r²SCAN gives tetragonal Pd2Cu5Ga (P4/mmm) a formation enthalpy of -0.2 eV per atom.
DD-RSH-CAM with spin-orbit coupling gives monoclinic HgSnS3 (P2_1/m) a calculated electronic band gap of 1.5 eV.
r²SCAN gives tetragonal Ti4FeZn (P4/mmm) a hyperbolic window width ΔE of 0.00 eV, a chroma in the L*a*b* color space of 2, a CIELAB lightness of 80, an a* (redness/greenness) of 1, a b* (yellowness/blueness) of 2 and a lowest principal plasma energy of 2.36 eV.
r²SCAN gives the (0 0 1) surface of orthorhombic BaRhIn3Sn (Pmma) a workfunction of 2.7 eV.
HSE06 gives orthorhombic SrGeSe2 (Pmc2_1) a calculated Eg (direct) of 1.21 eV.
r²SCAN gives hexagonal Zr2GaC (P6_3/mmc) a bulk modulus K of 137 GPa.
r²SCAN predicts that rhombohedral In6Ti2O13 (R-3) has a mean atomic volume of 14 Å^3/atom.
r2SCAN+U gives the (0001) surface of trigonal Mn4Ta2O9 (P-3c1) a surface energy σ of 0.9 J/m².
r²SCAN gives the (100) surface of GdAsO4 (I41/amd) a VBM depth below vacuum of 7.7 eV.
r²SCAN predicts that BaAu4Ga4 (P42/nmc) has a shear modulus G of 14 GPa and a Young's modulus of 40 GPa.
r2SCAN+U predicts that KNaMnO2 (Cccm) has a r2SCAN+U BTE phonon MFP at 50% thermal conductivity accumulation at 300 K of 4.8 nm and a relative weight of four-phonon processes in the scattering of heat-conducting phonons at 300 K (r2SCAN+U Boltzmann transport) of 21.6 %.
r²SCAN predicts that the (10-10) surface of hexagonal Sc3CuAl3Si2 (P-62m) has a workfunction of 3.3 eV.
r²SCAN gives MgAl2SnN4 (I-42m) a lattice thermal conductivity along the a axis at 300 K from the Boltzmann transport equation with r2SCAN of 72.67 W/m-K, a lattice contribution to the thermal conductivity along b at 300 K (Boltzmann transport, r2SCAN meta-GGA) of 72.67 W/m-K, a κL,c(300 K) from DFT (r2SCAN) + phonon BTE of 78.98 W/m-K, a thermal-conductivity-weighted median phonon mean free path at 300 K from r2SCAN BTE calculations of 372.1 nm, an average LTC at 300 K excluding isotope scattering, from r2SCAN Boltzmann transport calculations of 82.55 W/m-K and a 4-phonon to total scattering rate ratio for heat-carrying modes (phonon BTE, r2SCAN, 300 K) of 1.8 %.
r²SCAN predicts that orthorhombic Nb2Ni5 (Ibam) has a shear modulus G of 74 GPa and a Young's modulus of 201 GPa.
a model fitted to full electron-phonon transport (PBEsol, on bands fitted to HSE06's) gives stannite-type CuZn2InSe4 an optimized power factor S²σ for electron doping (directional mean, model calibrated on full matrix elements) of 11 μW/(cm K²).
Experiment gives Cu9S5 (R-3m) a volume of 15.33 Å³/atom (diffraction). r²SCAN predicts that rhombohedral Cu9S5 (R-3m) has a mean atomic volume of 15 Å^3/atom.